Computed values

InGeBi (Cm) was studied in PBEsol, where its lattice parameter along the a axis equals 6.564 Å, its b-axis length equals 5.750 Å, its lattice constant c equals 8.413 Å, its theoretical density equals 8.548 g cm⁻³, its average nearest-neighbor distance ⟨dNN⟩ equals 2.840 Å and its β (conventional cell) equals 104.1 degrees.
Within PBEsol, Ga2In2PSb3 (P-4m2) is found to have a V/N of 29.2 Å^3/atom.
Al3IrTi2 (Cmmm) was studied in MACE-MPA-0 (machine-learned potential) (remark: without LO-TO splitting), where its highest-frequency Γ mode without LO–TO splitting equals 313 cm-1.
Cs3SbF6 (R3) (in the Rb3SbF6 lattice) was studied in HSE06 (remark: doubtful), where its mh* (harmonic average over directions) equals 4.039 m0.
Pb2GeI6 (R-3m) was studied in HSE06 (remark: doubtful: it includes the strain energy of another functional's geometry), where its ΔHf equals -0.65 eV/atom.
In2Mg2O5 (P-3m1) was studied in TM, where its mh* (harmonic average over directions) equals 1.045 m0.
Zn4Ag4Li (I4/mmm) was studied in r²SCAN, where its elastic stiffness constant C33 equals 118.0 GPa, its elastic stiffness constant C44 equals 51.83 GPa, its Poisson's ratio from the Hill-averaged bulk and shear moduli equals 0.358, its polycrystalline longitudinal elastic wave velocity vl equals 3.895 km s⁻¹, its S-wave velocity of the polycrystalline material equals 1.833 km s⁻¹ and its Debye temperature ΘD from the average sound velocity equals 247.2 K.
Sr3CaO12 (C2) (+1.8% shear strain between [010] and [001]) was studied in PBEsol, where its mh* (harmonic average over directions) equals 2.157 m0, its energy difference ΔE with respect to the unstrained lattice equals 0.241 meV per atom and its τ_shear equals 0.313 GPa.
La2CaBa3N4 (Pm) was studied in PBEsol, where its N(E) within ~0.2 eV of EF equals 0.363 states/eV per atom.
Within PET-OMat-S (machine-learned potential), InGeP (P3m1) is found to have a ΔHf of -0.13 eV/atom.
V2La2C3 (C2/m) was studied in SevenNet-l3i5 (machine-learned potential) (remark: without LO-TO splitting), where its highest-frequency Γ mode without LO–TO splitting equals 613 cm-1.
Within r²SCAN, Ni4La4Ge2AsP (Imm2) (+1.6% uniaxial strain parallel to [010]) is found to have a V/N of 20.7 Å^3/atom.
Mg2CdZnO4 (P3m1) (+1.2% biaxial strain in the (0001) plane) was studied in r²SCAN, where its lattice parameter along the a axis equals 3.365 Å, its lattice constant c equals 10.61 Å, its theoretical density equals 4.636 g cm⁻³, its average nearest-neighbor distance ⟨dNN⟩ equals 1.995 Å, its minimum first-shell distance around Zn equals 1.968 Å and its largest Zn–ligand distance in the first coordination shell equals 2.014 Å.
AgPdY2 (Fm-3m) was studied in WC, where its N(E) within ~0.2 eV of EF equals 0.726 states/eV per atom, its average electron speed at the Fermi level equals 5.131 10⁵ m/s, its Hill-averaged shear modulus GH equals 30.92 GPa, its E_VRH equals 83.22 GPa, its elastic stiffness constant C11 equals 126.3 GPa and its elastic stiffness constant C12 equals 71.73 GPa.
Ga2Ir2La (I4/mmm) was studied in rev-vdW-DF2, where its V/N equals 19.0 Å^3/atom.
Within PET-OMat-S (machine-learned potential), PbSn3Au2 (P42/mcm) is found to have a S-wave velocity of the polycrystalline material of 0.650 km s⁻¹ and a Debye temperature ΘD from the average sound velocity of 73.64 K.
CdAg2CsF5 (Immm) was studied in PBEsol, where its ΔHf equals -1.68 eV/atom.
MoCs2F5 (P4/mmm) was studied in r²SCAN, where its ΔHf equals -2.89 eV/atom.
Within PBEsol, BaTeH6 (C2) (remark: without LO-TO splitting) is found to have a highest-frequency Γ mode without LO–TO splitting of 1670 cm-1.
Fe2CrCSn (P4/mmm) (+2% biaxial strain in (001), no Poisson relaxation) was studied in PBEsol (remark: doubtful), where its magnetocrystalline anisotropy energy (positive for an easy axis) equals 0.016 meV per atom and its E_MCA/V (easy axis positive) equals 0.212 MJ/m³.
SnNi3 (Pm-3m) (in the Ni3Fe lattice) was studied in r²SCAN, where its magnetic moment equals 0.00 Bohr magnetons per atom.
La2As4O8BrCl (I4/mmm) (in the La2Sb4O8BrCl lattice) was studied in r²SCAN, where its average nearest-neighbor distance ⟨dNN⟩ equals 2.324 Å and its mean distance between the arsenic site and the 4 closest atoms equals 2.105 Å.
GaSb (P2/m) was studied in PBEsol, where its V/N equals 22.9 Å^3/atom.
cubic pyrochlore Ta2Ca2O7 (+2% equibiaxial strain in (001)) was studied in PET-OMAD-S (machine-learned potential), where its V/N equals 13.2 Å^3/atom. As measured, unstrained Ta2Ca2O7 (Fd-3m) has a volume of 12.67 Å³/atom (diffraction).